First-principles data

## RbTi2P3O12 [R-3c, rhombohedral]
HSEsol results
calculated least direct gap: 4.58 eV

## orthorhombic holmium orthoferrite
revPBE+D3 results
volume: 11 Å³/atom
expt.: volume 11.22 Å³/atom (diffraction)